| Compound | Space group | System | experimental value | Method | Ionisation energy [eV] |
|---|---|---|---|---|---|
| Mg2ZnO3 | P-3m1 | (10-12) surface | - | r²SCAN | 5.21 |
| sphalerite ZnSe | - | (110) facet | ionisation energy = 6.82 eV ((110) face) | r²SCAN | 5.94 |
| Zn₃Al₂S₆ (zinc aluminum sulfide) | C2 | (201̄) facet | - | r²SCAN | 6.05 |
| In₂Ge₂O₇ | Fd3̄m | (110) facet | - | r²SCAN | 6.80 |
| La₃YO₆ (lanthanum yttrium oxide) | R3̄ | (213̄4) facet | - | r²SCAN | 4.26 |
| Cu₂CdGeTe₄ | I4̄2m | (001) facet | - | r2SCAN+rVV10 | 4.83 |